Computed values

ordered MoSe0.5Te1.5 in P2/m | r2SCAN+rVV10 | hole mass (harmonic mean over directions) 1.998 m_e
Bi3SbW2O12 in Cm | PBEsol (remark: doubtful) | hole mass (harmonic mean over directions) 3.328 m_e
Ta2WMoO11 in R3m | LDA (remark: doubtful) | hole mass (harmonic mean over directions) 2.207 m_e
BeZnGe2As4 in I-4 | PBEsol | hole mass (harmonic mean over directions) 0.123 m_e | shear modulus (Hill average) 45.98 GPa | Young's modulus (Hill average) 113.7 GPa | elastic constant C11 114.3 GPa | elastic constant C12 50.90 GPa | elastic constant C13 49.97 GPa
MgI2 in P3m1, isolated sheet, 1L | r2SCAN+D3(BJ) | hole mass (harmonic mean over directions) 0.620 m_e
Sr4Cu4SOSe2F4 in I4mm | r2SCAN+D4 (remark: doubtful) | hole mass (harmonic mean over directions) 1.043 m_e
NaAg2Bi3ZrS8 in C2/m | r2SCAN+rVV10 | hole mass (harmonic mean over directions) 0.256 m_e
double perovskite Ca2CoTeO6 | r2SCAN+rVV10 | hole mass (harmonic mean over directions) 4.191 m_e | largest spin moment on one atom 2.626 μB [measured: ordered moment 2.37 μB (for Co, 2.2 K, neutron powder diffraction)]